At the r²SCAN+rVV10 level, triclinic Ag₂HgSiTe₃Se in No. 1 shows a cell volume per atom of 28.9 Å3/atom. According to r2SCAN, orthorhombic PtSi (nonmagnetic calculation) has a cell volume per atom of 15.1 Å3/atom. When PtSi (Pnma) is measured, the volume is 14.95 Å³/atom (diffraction).